Computed values

AM05 run on orthorhombic Li3Ti3Ir3SnSi2 (space group Imm2) finished: ΔE_mix vs. F-43m LiTiIrSn and F-43m LiTiIrSi = 12.67 meV/atom
SevenNet-l3i5+D3(BJ) (machine-learned potential) run on rhombohedral Sc3GaO6 (space group R-3) finished: volume = 11.5 Å³/atom
r2SCAN+D3(BJ) run on monoclinic BiSbSe3 (space group P2/m) finished: volumetric mass density = 6.710 g/cm3, mean NN distance = 2.838 angstrom, lattice constant a = 7.081 angstrom, b-axis length = 4.082 angstrom, lattice parameter c = 10.00 angstrom, β (conventional cell) = 103.7 °
HISS run on rock-salt InAs (space group Fm-3m), -2% biaxial strain parallel to (001) finished: volume = 21.9 Å³/atom; vs measured: unstrained InAs (F-43m): volume 27.79 Å³/atom (diffraction)
TASK run on hexagonal CrSn2 (space group P6_222) (remark: not the ground state) finished: electronic DOS in a window of about ±0.2 eV centered on the Fermi energy = 0.474 states/eV per atom, spin polarization near E_F = 16.08 %, maximum site-projected spin moment = 4.177 Bohr magnetons
HSE run on orthorhombic Sr2HfO4 (space group Pbam), +3% (001) biaxial strain, out-of-plane dimension fixed finished: theoretical E_g = 4.93 eV
r²SCAN run on rhombohedral Sr2RhGa (space group R3m) finished: theoretical E_g = 0.00 eV
HSE run on trigonal GeSi2 (space group P-3m1), 1 GPa finished: theoretical E_g = 1.10 eV
Stillinger-Weber (force field) run on trigonal Zn6S3Se2Te (space group P3m1), +1.5% biaxial strain parallel to (0001) finished: strain energy E_s = 5.417 meV/atom, average in-plane normal stress (+ tensile, − compressive) = 2.543 GPa
r²SCAN run on trigonal Cd3Zn5S8 (space group P3m1) finished: effective mass of electrons = 0.18 m0
GGA-PBEsol run on monoclinic Ga2Al2As2PSb (space group P2) finished: Vickers hardness H_V from an empirical formula = 5.888 GPa, longitudinal sound velocity v_l (polycrystalline) = 5.241 km s⁻¹, aggregate shear-wave velocity V_S = 2.986 km s⁻¹, Debye temperature Θ_D from the average sound velocity = 344.7 K
GGA-PBEsol run on cubic K2RbIrH6 (space group Fm-3m) finished: heat of formation = -0.39 eV atom⁻¹
GGA-PBEsol run on tetragonal Zr2PN (space group P4/mmm) finished: volume = 15.0 Å³/atom
BLYP+U run on tetragonal ZnAl2HfN4 (space group I-42m) finished: orientationally averaged electronic relative permittivity ε_r,∞ = 5.457, mean long-wavelength refractive index = 2.336, birefringence Δn (n_e − n_o) = 0.051
LDA run on tetragonal CuAgCdSnS4 (space group I-4) finished: volume = 21.6 Å³/atom
HSE run on tetragonal Ca3AsBrCl2 (space group P4/mmm) (remark: without LO-TO splitting) finished: maximum zone-center phonon frequency (no LO-TO splitting) = 245 cm^-1
GGA-PBEsol run on PbSi4C4Sn (space group P3m1) finished: heat of formation = 0.19 eV atom⁻¹
GGA-PBEsol run on tetragonal ThSiSe (space group I4/mmm), +1.5% shear deformation between [110] and [001] finished: electronic DOS in a window of about ±0.2 eV centered on the Fermi energy = 0.168 states/eV per atom, strain energy E_s = 0.968 meV/atom, shear component of the stress tensor = 0.907 GPa
CHGNet 0.3.0 (machine-learned potential) run on CaCu5-type SrPt5, -2.4% biaxial strain parallel to (10-10) finished: strain energy E_s = 13.85 meV/atom, average in-plane normal stress (+ tensile, − compressive) = -4.496 GPa
PET-MAD-S 1.6+D3(BJ) (machine-learned potential) run on trigonal ZnCd3At8 (space group P-3m1) finished: modulus of rigidity (Hill average) = 9.05 GPa, Young's modulus (Voigt–Reuss–Hill average) = 23.50 GPa, elastic tensor component C11 = 38.33 GPa, elastic tensor component C12 = 17.56 GPa, elastic tensor component C13 = 10.07 GPa, elastic tensor component C33 = 27.41 GPa
LDA run on monoclinic YSc2Al2N5 (space group Cm) (remark: doubtful: it includes the strain energy of another functional's geometry) finished: heat of formation = -1.88 eV atom⁻¹
rVV10 run on rhombohedral Pb3Zn2S5 (space group R3m) finished: hole effective mass (harmonic mean over directions) = 0.693 m0
r²SCAN run on tetragonal ZrNbTi2Ge2 (space group I4mm) finished: volumetric mass density = 6.848 g/cm3, mean NN distance = 2.693 angstrom, mean bond length at the Nb site for 5-fold coordination = 2.743 angstrom, mean bond length at the Zr site for 5-fold coordination = 2.743 angstrom
r²SCAN run on Ba3In2As3P (space group C2) finished: volume = 32.1 Å³/atom